First-principles data

## Pd2ZrGa (Fm-3m, #225)
BLYP results
cell volume per atom: 17.7 A^3/atom

## HgCl (I4/mmm)
SCAN results
cell volume per atom: 28.1 A^3/atom
observed: volume = 27.35 Å³/atom (diffraction)